Simulation summary

[DFT (PBE)] rutile germanium(IV) oxide(101) slab, t_film = 4.8 Å (remark: doubtful: it includes the strain energy of another functional's geometry): γ_surf = 0.97 J/m²
[DFT-LDA] ordered Ge₁.₅Si₁.₅N₄ in No. 174, substitutional oxygen impurity at the nitrogen site (O_N) (next to 3 Si), 1 out of 16 (remark: doubtful): total magnetization of the cell = 0.002 μ_B, largest local magnetic moment (spin contribution) = 0.000 μ_B
[DFT (PBEsol)] tantalum monophosphide(112̄0) slab in No. 187, t_film = 9.9 Å: γ_surf = 2.88 J/m²
[DFT (PBEsol)] Ge₂SiC in No. 156: mean density of states in a window of roughly ±0.4 eV centred on EF = 0.191 states/eV per atom
[SevenNet-l3i5 (machine-learned potential)] In₅Sb₄Bi(112̄0) slab in No. 160, t_film = 9.3 Å: γ_surf = 0.26 J/m²
[DFT-LDA] GaAlSb2 in Cm: CBM effective mass = 0.02 m_0
[DFT (PBE)] orthorhombic chromium(III) vanadate in No. 63, substitutional molybdenum impurity at the vanadium site (Mo_V), dopant: Mo, 25%: a-axis length = 5.638 Å, b lattice parameter = 8.419 Å, cell parameter along the c axis = 6.139 Å, average distance from the impurity site to the 4 nearest atoms = 1.799 Å, relative change in mean atomic volume = 2.305 %
[PBE+D3(BJ)] 4H-stannic sulfide in No. 186, two-dimensional structure, 2L: cleaving energy = 0.33 J/m²
[r2SCAN meta-GGA] Sn₂SiGe₃ in No. 156, substitutional bismuth impurity at the tin site (Bi_Sn) (next to 3 Ge and 1 Sn), 1 out of 12: computed HOMO-LUMO gap = 0.000 eV
[vdW-DF] Mo2S3Se in Cm, sheet, 2 layers (remark: doubtful): electron affinity χ = 4.13 eV
[r2SCAN meta-GGA] Ag₃In₂Sn in No. 123, substitutional cadmium impurity at the indium site (Cd_In), 1 out of 8: mean density of states in a window of roughly ±0.4 eV centred on EF = 0.318 states/eV per atom
[DFT (PBE)] Ca₃Zn₆As₃BiP₂ in No. 157: mean atomic volume = 21.8 Å3/atom
[PBE0@PBE] rhombohedral Bi2Se3 in R-3m: computed energy band gap = 1.26 eV; vs measured: band gap = 0.2 eV (trigonal layered, optical measurement)
[DFT (PBEsol)] Hf₂Zr₂CN₃ in No. 187, neutral nitrogen monovacancy (V_N) (next to 6 Hf), 32-atom supercell, elemental reference states: formation energy = 4.35 eV
[PET-OMat-S (machine-learned potential)] ZrVNi₄ in No. 12: lowest zone-center optical phonon frequency (negative if imaginary) = 125.1 cm-1
[r2SCAN meta-GGA] TiMo₂Si₆(001) slab in No. 21, t_film = 6.5 Å: work function φ = 4.22 eV